Simulation summary

| formula | symmetry | system | functional | result | expt. |
|---|---|---|---|---|---|
| Au4V | I4/m | - | PBE | cell parameter a 6.517 angstrom; cell parameter along the c axis 4.044 angstrom; density ρ 16.22 g cm⁻³; mean nearest-neighbour distance 2.845 angstrom; shortest V–X distance (X in the first shell) 2.868 angstrom; distance from V to its farthest first-shell neighbor 2.910 angstrom | a = 6.4, c = 3.98 Å (Ni4Mo type) |
| Hf5ZrN6 | P2/m | - | PBEsol | cell parameter a 5.513 angstrom; length of lattice vector b 3.181 angstrom; cell parameter along the c axis 7.801 angstrom; density ρ 12.96 g cm⁻³; mean nearest-neighbour distance 2.236 angstrom; conventional unit-cell parameter β 90.01 ° | - |
| FeCuLiF4 | P4122 | - | PBE+U | cell parameter a 6.508 angstrom; cell parameter along the c axis 8.748 angstrom | - |
| Nb2TaK3O9 | P4/mmm | - | r2SCAN | cell parameter a 3.996 angstrom; cell parameter along the c axis 11.99 angstrom; density ρ 5.447 g cm⁻³; mean nearest-neighbour distance 2.163 angstrom | - |
| TiSiO4 | P2 | - | PBEsol | cell parameter a 5.469 angstrom; length of lattice vector b 5.935 angstrom; cell parameter along the c axis 9.240 angstrom; density ρ 2.325 g cm⁻³; mean nearest-neighbour distance 1.673 angstrom; conventional unit-cell parameter β 91.22 ° | - |
| GdCrB3C | Pbam | - | PBE+U | cell parameter a 5.804 angstrom; length of lattice vector b 11.04 angstrom; cell parameter along the c axis 3.580 angstrom | - |
| K2La2Ti3O10 | I4/mmm | -0.8% biaxial strain in the (110) plane | PBE | cell parameter a 3.901 angstrom; cell parameter along the c axis 29.81 angstrom; density ρ 4.829 g cm⁻³; mean nearest-neighbour distance 2.075 angstrom; shortest Ti–X distance (X in the first shell) 1.757 angstrom; distance from Ti to its farthest first-shell neighbor 1.951 angstrom | unstrained K2La2Ti3O10 (Ruddlesden-Popper type, I4/mmm): a = 3.877, c = 29.824 Å |
| Sc2In2Al3N7 | Cm | -0.75% biaxial strain in the (001) plane | PBEsol | cell parameter a 9.597 angstrom; length of lattice vector b 4.397 angstrom; cell parameter along the c axis 6.964 angstrom; density ρ 5.707 g cm⁻³; mean nearest-neighbour distance 2.055 angstrom; shortest In–X distance (X in the first shell) 2.200 angstrom | - |
| MoSeTe | P-6m2 | +1% biaxial strain in the (0001) plane | PBE+D3(BJ) | cell parameter a 3.412 angstrom; cell parameter along the c axis 13.12 angstrom; density ρ 7.596 g cm⁻³; mean nearest-neighbour distance 2.627 angstrom; shortest Se–X distance (X in the first shell) 2.556 angstrom; distance from Se to its farthest first-shell neighbor 2.556 angstrom | - |
| Fe6PtAu | P4/mmm | -0.75% uniaxial strain along [110] | PBEsol | cell parameter a 3.682 angstrom; cell parameter along the c axis 7.424 angstrom; density ρ 12.00 g cm⁻³; mean nearest-neighbour distance 2.595 angstrom; shortest Au–X distance (X in the first shell) 2.595 angstrom; distance from Au to its farthest first-shell neighbor 2.631 angstrom | - |
| Zn5MgO6 | P3m1 | - | PBEsol | cell parameter a 3.247 angstrom; cell parameter along the c axis 15.59 angstrom; density ρ 5.218 g cm⁻³; mean nearest-neighbour distance 1.973 angstrom; shortest O–X distance (X in the first shell) 1.961 angstrom; distance from O to its farthest first-shell neighbor 1.984 angstrom | - |
| ordered Ge0.8Si0.2 | Imma | - | PBEsol | cell parameter a 3.979 angstrom; length of lattice vector b 3.979 angstrom; cell parameter along the c axis 27.98 angstrom; density ρ 4.777 g cm⁻³; mean nearest-neighbour distance 2.424 angstrom; shortest Ge–X distance (X in the first shell) 2.409 angstrom | - |
| ordered TiSnS2.5Te1.5 | Pm | +1.2% biaxial strain in the (001) plane | PBE+D3(BJ) | cell parameter a 6.568 angstrom; length of lattice vector b 3.666 angstrom; cell parameter along the c axis 12.00 angstrom; density ρ 5.036 g cm⁻³; mean nearest-neighbour distance 2.564 angstrom; shortest Ti–X distance (X in the first shell) 2.369 angstrom | - |
| GeSb2S4 | R3m | -1.6% biaxial strain in the (0001) plane | rev-vdW-DF2 | cell parameter a 3.802 angstrom; cell parameter along the c axis 38.41 angstrom; density ρ 4.603 g cm⁻³; mean nearest-neighbour distance 2.647 angstrom; shortest S–X distance (X in the first shell) 2.508 angstrom; distance from S to its farthest first-shell neighbor 2.901 angstrom | - |
| ReWS4 | P-6m2 | - | rev-vdW-DF2 | cell parameter a 3.181 angstrom; cell parameter along the c axis 12.21 angstrom; density ρ 7.735 g cm⁻³; mean nearest-neighbour distance 2.411 angstrom | - |
| Fe2Pt3Ni3 | Cmmm | at 10 GPa | PBE | cell parameter a 7.484 angstrom; length of lattice vector b 7.509 angstrom; cell parameter along the c axis 3.583 angstrom; density ρ 14.40 g cm⁻³; mean nearest-neighbour distance 2.560 angstrom; shortest Ni–X distance (X in the first shell) 2.526 angstrom | - |
| SiO2 | P6422 | -1.6% biaxial strain in the (0001) plane | r2SCAN | cell parameter a 4.978 angstrom; cell parameter along the c axis 5.645 angstrom; density ρ 2.470 g cm⁻³; mean nearest-neighbour distance 1.604 angstrom; shortest O–X distance (X in the first shell) 1.604 angstrom; distance from O to its farthest first-shell neighbor 1.604 angstrom | unstrained SiO2 (β-quartz, P6222): a = 5.02, c = 5.48 Å, density = 2.53 g/cm³ (high-temperature form) |
| GaAl6Sb7 | I-4m2 | +0.5% biaxial strain in the (001) plane | PBEsol | cell parameter a 4.384 angstrom; cell parameter along the c axis 42.81 angstrom; density ρ 4.375 g cm⁻³; mean nearest-neighbour distance 2.672 angstrom; shortest Sb–X distance (X in the first shell) 2.662 angstrom; distance from Sb to its farthest first-shell neighbor 2.675 angstrom | - |
| Fe | I4/mmm | - | PBE | cell parameter a 2.417 angstrom; cell parameter along the c axis 3.684 angstrom; density ρ 8.615 g cm⁻³; mean nearest-neighbour distance 2.417 angstrom; shortest Fe–X distance (X in the first shell) 2.417 angstrom; distance from Fe to its farthest first-shell neighbor 2.513 angstrom | Fe (Fe I, Im-3m): density = 7.84 g/cm³ |
| LaSb2AlO6 | R3 | at 7.5 GPa | PBEsol | cell parameter a 5.770 angstrom; cell parameter along the c axis 13.27 angstrom; density ρ 6.579 g cm⁻³; mean nearest-neighbour distance 2.012 angstrom; ⟨dNN⟩ (Al site, 6-fold coordination) 1.948 angstrom | - |
| Al10Fe2La | Cmcm | - | PBE | cell parameter a 9.015 angstrom; length of lattice vector b 10.22 angstrom; cell parameter along the c axis 9.075 angstrom | - |
| ordered Na1.5Li0.5ZnS2 | Imm2 | at 5 GPa | PBEsol | cell parameter a 3.774 angstrom; length of lattice vector b 8.203 angstrom; cell parameter along the c axis 11.20 angstrom; density ρ 3.209 g cm⁻³; mean nearest-neighbour distance 2.397 angstrom | - |
| Hf2MgO5 | Cmcm | -1.6% uniaxial strain along [010] | r2SCAN | cell parameter a 3.964 angstrom; length of lattice vector b 10.10 angstrom; cell parameter along the c axis 10.40 angstrom; density ρ 7.362 g cm⁻³; mean nearest-neighbour distance 2.001 angstrom; shortest Hf–X distance (X in the first shell) 1.955 angstrom | - |
| ordered Ga0.5Al1.5O3 | R-3 | +1% uniaxial strain along [11-20] | PBE | cell parameter a 4.873 angstrom; cell parameter along the c axis 26.47 angstrom; density ρ 4.485 g cm⁻³; mean nearest-neighbour distance 1.885 angstrom; shortest Al–X distance (X in the first shell) 1.875 angstrom; distance from Al to its farthest first-shell neighbor 2.039 angstrom | - |
| HfSSe | P-3m1 | - | PBE+D3(BJ) | cell parameter a 3.661 angstrom; cell parameter along the c axis 11.82 angstrom; density ρ 7.009 g cm⁻³; mean nearest-neighbour distance 2.605 angstrom; shortest S–X distance (X in the first shell) 2.553 angstrom; distance from S to its farthest first-shell neighbor 2.553 angstrom | a = 3.694 Å (CdI2 type) |
| Gd4SrEuO8 | Pmc21 | - | PBE+U | cell parameter a 3.491 angstrom; length of lattice vector b 12.17 angstrom; cell parameter along the c axis 10.25 angstrom | - |
| PdPtTe2 | P-3m1 | +2.4% uniaxial strain along [1-100] | PBEsol | cell parameter a 4.234 angstrom; cell parameter along the c axis 5.581 angstrom; density ρ 10.89 g cm⁻³; mean nearest-neighbour distance 2.761 angstrom; shortest Pt–X distance (X in the first shell) 2.751 angstrom; distance from Pt to its farthest first-shell neighbor 2.825 angstrom | - |
| Zr2Hf3C2N3 | R3m | +0.8% biaxial strain in the (0001) plane | PBE | cell parameter a 3.286 angstrom; cell parameter along the c axis 39.69 angstrom; density ρ 10.52 g cm⁻³; mean nearest-neighbour distance 2.291 angstrom; shortest N–X distance (X in the first shell) 2.260 angstrom; distance from N to its farthest first-shell neighbor 2.381 angstrom | - |
| cubic AlPt3 | - | - | PBEsol | cell parameter a 3.870 angstrom; density ρ 17.54 g cm⁻³; mean nearest-neighbour distance 2.736 angstrom | a = 3.876 Å (Cu3Au type); AlPt3 (phase not stated): density = 17.453 g/cm³ (X-ray) |
| LaCuOSe | P4/nmm | - | PBEsol | cell parameter a 4.017 angstrom; cell parameter along the c axis 8.642 angstrom; density ρ 7.085 g cm⁻³; mean nearest-neighbour distance 2.420 angstrom; shortest Se–X distance (X in the first shell) 2.484 angstrom; distance from Se to its farthest first-shell neighbor 2.484 angstrom | a = 4.066, c = 8.812 Å |
| ordered SrZr0.5Ti0.5O3 | I4/m | +0.5% uniaxial strain along [001] | r2SCAN | cell parameter a 5.634 angstrom; cell parameter along the c axis 8.145 angstrom; density ρ 5.270 g cm⁻³; mean nearest-neighbour distance 2.108 angstrom; shortest Ti–X distance (X in the first shell) 1.961 angstrom; distance from Ti to its farthest first-shell neighbor 1.980 angstrom | - |
| MoHfN2 | P-3m1 | -1.5% biaxial strain in the (0001) plane | PBE | cell parameter a 2.917 angstrom; cell parameter along the c axis 5.843 angstrom; density ρ 11.66 g cm⁻³; mean nearest-neighbour distance 2.214 angstrom; shortest N–X distance (X in the first shell) 2.199 angstrom; distance from N to its farthest first-shell neighbor 2.260 angstrom | - |